Calculated properties

1. Nb4 O32 Sn1 Sr23 (Cm, no. 8): HSE theoretical band gap 1.15 eV
2. Bi2W2O9 (Pbcn): HSE theoretical band gap 3.59 eV [observed: Bi2W2O9 (aurivillius-like): band gap = 3.0 eV]
3. Mg2 N3 Nb1 (C2/c, no. 15): G0W0 with spin-orbit coupling theoretical band gap 2.58 eV
4. In2 Sb4 Sn1 Zn1 (I-42m, no. 121): HSE theoretical band gap 0.35 eV
5. As3 Ga4 P1 (P-43m, no. 215): HSE theoretical band gap 1.67 eV [observed: As3 Ga4 P1 (alloy, F-43m): band gap = 1.72 eV (film, photoluminescence)]
6. Heusler Co2FeGe (Fm-3m): r²SCAN theoretical band gap 0.00 eV
7. Ga2 Si1 Te1 (I-42d, no. 122): HSE theoretical band gap 1.42 eV
8. Al1 Bi8 In7 (F-43m, no. 216): HSE theoretical band gap 0.00 eV
9. As2 Ba5 O2 (Ima2, no. 46): r²SCAN+rVV10 theoretical band gap 1.33 eV
10. magnesium selenite (C2/c, no. 15): HSE theoretical band gap 5.68 eV
11. S1 Se2 Zn3 (Cc, no. 9): HSE theoretical band gap 2.59 eV
12. Sr7Pa4WF44 (P1): r²SCAN theoretical band gap 1.13 eV
13. ruthenium diselenide (Pnnm, no. 58): HSE theoretical band gap 1.38 eV [observed: RuSe2 (Pa-3): band gap = 0.9 eV]
14. YGaN2 (Pna21): HSE theoretical band gap 3.61 eV
15. CsMgCl3 (P63/mmc): r²SCAN+rVV10 theoretical band gap 6.15 eV [observed: band gap = 8.5 eV]
16. SrB2S4 (P21/c): HSE theoretical band gap 3.83 eV